DFT results

Task: estimate the GW (G0W0 from PBE) result for ScNbO₄ (scandium orthoniobate) (space group P-4m2).
Answer: computed band-gap energy 2.96 eV
Experimentally, ScNbO4 (P2/c) has an optical gap of 4.8 eV (from a fit with excitons, not a Tauc plot, at room temperature, by diffuse reflectance, on a powder).

Q: What does r2SCAN give for CGeSi (space group Imma) (remark: doubtful: it includes the strain energy of another functional's geometry)?
A: The formation energy from the elements is 0.71 eV/atom.

Q: What does MACE-MPA-0 (machine-learned potential) give for As₂GeS₂Te₂ (space group I-4m2)?
A: The formation energy from the elements is 0.09 eV/atom.

Q: What does PBE give for magnesium cadmium zinc sulfide (Mg₂CdZnS₄) (space group I-42m)?
A: The computed minimum direct band gap is 2.283 eV.